First-principles data

Q: What does rev-vdW-DF2 give for HgS [Cmcm, no. 63] (on the lattice of PbS)?
A: The mean distance to the nearest neighbour is 2.578 Å and the mean distance from the Hg site to its 5 nearest neighbours is 2.907 Å.

Q: What does PBE give for CaHfAl5Sb5 [Cm, no. 8] (-0.5% biaxial strain in the (010) plane)?
A: The density of states within about 0.4 eV of the Fermi level is 0.419 states/eV per atom.

Task: estimate the PBEsol result for a sheet of LiO4Cl.
Answer: electron affinity 1.94 eV

Task: estimate the MACE-MPA-0 (machine-learned potential) result for In2CO [P4/mmm, no. 123] (+1% biaxial strain in the (001) plane).
Answer: energy relative to the unstrained cell 1.484 meV/atom and mean in-plane stress, positive in tension 1.686 GPa

Q: What does MACE-MPA-0 (machine-learned potential) give for BaSnZr2O6 [Pmm2, no. 25]?
A: The volume is 15.4 Å³/atom.

Task: estimate the TPSS result for ordered Sn0.25Si1.25Ge0.5C [P3m1, no. 156].
Answer: density of states within about 0.4 eV of the Fermi level 0.157 states/eV per atom

Q: What does r2SCAN give for K2NiF4-type Ca2SiO4 [I4/mmm] (+2% biaxial strain in the (110) plane)?
A: The volume is 11.0 Å³/atom.
When unstrained Ca2SiO4 (P21/c) is measured, the volume is 12.24 Å³/atom (diffraction).

Task: estimate the PBE result for VO2 [P21/c, no. 14].
Answer: mean distance from the V site to its 7 nearest neighbours 1.999 Å